Calculated properties

orthorhombic Sr₂Bi₂O₅ in Pnma, orthorhombic by r²SCAN+D3 => a-axis lattice constant 14.232 angstrom, b-axis lattice constant 6.167 angstrom, c-axis length 7.627 angstrom; vs observed: a = 14.307 Å (powder XRD, on the paper's own axes)
La₂Hf₂O₇ pyrochlore by revPBE => a-axis lattice constant 10.893 angstrom; vs observed: a = 10.77 Å (pyrochlore)
hexagonal Ni₂P in P6̄2m, hexagonal by PBE => a-axis lattice constant 5.878 angstrom, c-axis length 3.375 angstrom; vs observed: a = 5.865, c = 3.387 Å (Guinier X-ray powder diffraction)
delafossite CuInO₂ by HSE06 => a-axis lattice constant 3.310 angstrom, c-axis length 17.341 angstrom; vs observed: a = 3.29, c = 17.39 Å (3-layer polytype, powder)
CsCl-type RuAl by LAK => a-axis lattice constant 3.006 angstrom; vs observed: a = 2.992 Å (diffraction)
cubic GeTe in Fm3̄m, cubic by LDA => a-axis lattice constant 5.863 angstrom; vs observed: a = 5.996 Å (rock salt)
L12 ZrRh₃ in Pm3̄m, cubic by revPBE => a-axis lattice constant 3.973 angstrom; vs observed: a = 3.928 Å (Cu3Au-type, zirconium-rich end of homogeneity range)
tetragonal Li₂TiGeO₅ in P4/nmm, tetragonal by r²SCAN+rVV10 => a-axis lattice constant 6.595 angstrom, c-axis length 4.390 angstrom; vs observed: a = 6.611, c = 4.437 Å (X-ray powder diffraction)
Al2SiO4(OH)2 in Pnma by optB88-vdW => a-axis lattice constant 9.023 angstrom, b-axis lattice constant 8.588 angstrom, c-axis length 4.693 angstrom
Heusler Co₂FeGe by PBEsol => a-axis lattice constant 5.651 angstrom; vs observed: a = 5.738 Å
cotunnite-type PbBr₂ in Pnma, orthorhombic by HSE06 => a-axis lattice constant 8.224 angstrom, b-axis lattice constant 4.705 angstrom, c-axis length 10.043 angstrom; vs observed: a = 8.059, b = 4.732, c = 9.54 Å (diffraction, on the paper's own axes)
eulytine-type Bi₄Ge₃O₁₂ by revTPSS => a-axis lattice constant 10.557 angstrom; vs observed: a = 10.52 Å
Cs2SO4 in Pnma by LDA => a-axis lattice constant 7.994 angstrom, b-axis lattice constant 6.075 angstrom, c-axis length 10.634 angstrom; vs observed: a = 6.26 Å (oP28, on the paper's own axes)
C15 TaV₂ in Fd3̄m, cubic by rev-vdW-DF2 => a-axis lattice constant 7.087 angstrom; vs observed: a = 7.16 Å (MgCu2 type, neutron diffraction)
tetragonal rutile SnO₂ by r²SCAN+D4 => a-axis lattice constant 4.748 angstrom, c-axis length 3.197 angstrom; vs observed: a = 4.74, c = 3.187 Å (powder, room-temperature XRD)
orthorhombic Ba₂HgS₅ in Pnma, orthorhombic by r²SCAN+D3 => a-axis lattice constant 12.200 angstrom, b-axis lattice constant 8.624 angstrom, c-axis length 8.343 angstrom; vs observed: a = 12.19, b = 8.677, c = 8.371 Å (293 K, diffraction, on the paper's own axes)